A neutral Fe-on-Ni antisite (next to 4 Fe, 4 Ni and 4 Zn) in Fe2Ni3Zn (space group Pmmm) (36-atom cell) was studied in DFT (PBEsol), where its mean outward shift of the defect site's first shell of neighbours equals 0.007 Å and its largest shift of a host atom equals 0.026 Å.
Within DFT (PBEsol), orthorhombic ordered Al₀.₅Ga₀.₅P₀.₇₅As₀.₂₅ (space group Amm2) is found to have a density of 3.581 g/cm³, a mean distance to the nearest neighbour of 2.375 Å, a lattice constant a of 3.899 Å, a lattice constant b of 7.800 Å, a lattice constant c of 11.02 Å and a mean distance from Ga to its 4 nearest neighbours of 2.386 Å.
Within DFT (PBEsol), a neutral N-site vacancy (V_{N}) (site 4 of 6) in monoclinic GaAl₂N₃ (space group Cm) (24-atom supercell) (remark: doubtful) is found to have a net spin moment of the cell of 0.292 μB and a largest spin moment on one atom of 0.023 μB.
Within PBE+D3(BJ), monoclinic Bi₂InSbTe₆ (space group Cm) is found to have a lattice constant a of 20.15 Å, a lattice constant b of 4.329 Å, a lattice constant c of 7.445 Å, a density of 7.324 g/cm³, a mean distance to the nearest neighbour of 3.028 Å and a β of the conventional cell of 97.53 °.
Within rev-vdW-DF2, orthorhombic ordered Sc₀.₆In₀.₄N (010) (space group Immm) (6.8 Å thick layer) (remark: doubtful: it includes the strain energy of another functional's geometry) is found to have a surface energy of 1.2 J/m2.
fcc Ca (space group Fm-3m) was studied in DFT-LDA, where its volume equals 38 Å³/atom. When it is measured, the volume is 43.34 Å³/atom (diffraction).
WMo3Se3S3Te2 (space group Pm) was studied in GW (G0W0@PBE), where its calculated band gap equals 0.9 eV.
Within PET-OMat-S+D3(BJ) (machine-learned potential), substitutional Sb on the W site (Sb_{W}) in hexagonal ordered W₀.₅Mo₀.₅S₂ (space group P6̄m2) (1/4 substitution) is found to have a substitution energy of 5.4 eV.